formula; symmetry; case; theory; remark; mean atomic volume [Å^3/atom]; measured
Hg2BeSeTe2; Imm2; at 3 GPa; r2SCAN; -; 27.2; -
MgLaMn2Al; No. 119; -; HSEsol; doubtful: it relaxed to a cell whose proportions differ from the given one's by over 8%; 23.3; -
SnPtS2Se2; No. 10; -; r2SCAN+D3(BJ); -; 22.6; -
Ti2NbV2Fe; No. 12; -1.5% isotropic strain within the (100) plane; HSE06; -; 14.6; -
Ir5Al4Ge; P4/mmm; +2% uniaxial strain along [110]; r2SCAN; -; 13.7; -
MgScPtAu; No. 216; -; LDA; -; 16.7; -
TaRu5Al4; No. 123; -; WC; -; 13.8; -
CaSn2; No. 164; uniaxial strain ∥ [11-20]: +1.5%; HSE06; -; 30.6; -
Na2CaHfTe4; P2/m; -0.8% biaxial strain in the (001) plane; HSE06; -; 30.3; -
Hf3TiPd2; No. 99; -1.6% isotropic strain within the (001) plane; HSE12s; -; 18.4; -
LaHfPd2Ga2; No. 164; -; vdW-DF2; -; 21.9; -
ε-dititanium nitride; -; -3% isotropic strain within the (110) plane; GFN1-xTB (tight binding); -; 12.1; unstrained Ti2N (P42/mnm): volume 12.37 Å³/atom (diffraction)
Ga3AlAs2Sb2; No. 25; -; LDA; -; 25.0; -
Ga2InAsSb2; No. 44; -; PET-OMAD-S (machine-learned potential); -; 28.4; -
Al3InSe4; No. 221; uniaxial strain ∥ [110]: +1.6%; TM; -; 21.0; -
Ti3Nb3W2Al4; No. 139; -; HSE06; -; 16.3; -
beta-gallium mononitride; -; uniaxial strain ∥ [111]: +3%; LDA; -; 11.4; unstrained GaN (P63mc): volume 11.52 Å³/atom (diffraction)
Ba3As2P4N8O6; No. 2; uniaxial strain ∥ [001]: -1.2%; HSE06; -; 13.7; -
tantalum heminitride; No. 194; -; revTPSS; -; 13.3; -
HgZnSe2; I-42d; at 4.5 GPa; PBEsol; -; 23.7; -
SrAl2Se4; No. 125; -; r2SCAN; -; 27.0; -
ScAl5N6; P3m1; -; r2SCAN; -; 11.0; -
cubic zirconium(IV) carbide; -; uniaxial strain ∥ [111]: -2%; PBEsol; -; 12.6; unstrained ZrC (Fm-3m): volume 12.98 Å³/atom (298 K, diffraction)
LaPtPdAu; No. 47; -; r2SCAN; -; 19.5; -
YNiGa2Al4; No. 123; -; LDA; -; 16.6; -
alpha-Zr; P63/mmc; -; TPSS; -; 23.0; volume 23.28 Å³/atom (diffraction)
Hf2Ge; No. 140; -3% isotropic strain within the (001) plane; PET-OMat-S (machine-learned potential); -; 18.7; -
TaCo2B2; No. 139; -2.25% isotropic strain within the (110) plane; PBEsol; -; 9.1; -
Rb2Sn2PSb; No. 156; -; MS2; -; 35.0; -
TiRuAl6; P4/mmm; -; PET-OMAD-S (machine-learned potential); -; 14.8; -
Y2RhAgAl4; No. 38; -; r2SCAN; -; 19.2; -
Ba2Ca2Sb2O; I4/mmm; -; r2SCAN; -; 30.5; -